DFT results

With TM, we obtain for HfNiZn2 [F-43m] a V/N of 14.1 Å³/atom.
With mBEEF, we obtain for In2AlAs2Sb [I-4m2] (at 4.5 GPa) a V/N of 26.5 Å³/atom.
With DFT-r2SCAN, we obtain for Hf4PbGeAs6 [I-42m] a V/N of 19.8 Å³/atom.
Calculations on BeCuAgSnTe4 [I-4] with MACE-MPA-0 (machine-learned potential) yield a V/N of 29.3 Å³/atom.
Calculations on CsRbO [F-43m] with PET-MAD-S 1.6 (machine-learned potential) yield a V/N of 28.3 Å³/atom.
With r2SCAN+D3(BJ), we obtain for Ti3S3Se2Te [R3] (+1.2% uniaxial strain along [0001]) a V/N of 21.7 Å³/atom.
With DFT-r2SCAN, we obtain for InGa3PSb3 [Pmm2] a V/N of 28.0 Å³/atom.
Calculations on Al3P2As [I-4m2] (at 3 GPa) with GFN1-xTB (tight binding) yield a V/N of 20.6 Å³/atom.
Calculations on NbNiSn [F-43m] with DFT-HSE06 yield a V/N of 17.5 Å³/atom.
With HISS, we obtain for Pb3ZnSe4 [P4/mmm] a V/N of 27.1 Å³/atom.
With DFT-r2SCAN, we obtain for Hf4PtZn [P4/mmm] a V/N of 19.4 Å³/atom.
Calculations on Sc4Co [I4/m] with MACE-MPA-0 (machine-learned potential) yield a V/N of 20.9 Å³/atom.
With MS-B86bl, we obtain for YAl2 [P6/mmm] (-1% biaxial strain in the (0001) plane) a V/N of 21.1 Å³/atom.
Calculations on AlB2P2As [Imm2] (at 5 GPa) with SevenNet-0 (machine-learned potential) (remark: doubtful: it relaxed to a cell whose proportions differ from the given one's by over 8%) yield a V/N of 14.2 Å³/atom.
In the lab, CoFe (Pm-3m) shows a volume of 11.66 Å³/atom (diffraction). Calculations on CoFe [R-3m] with DFT-PBEsol yield a V/N of 11.0 Å³/atom.
Calculations on Zn2PS4 [I-42m] with r2SCAN+D3(BJ)-ATM yield a V/N of 20.1 Å³/atom.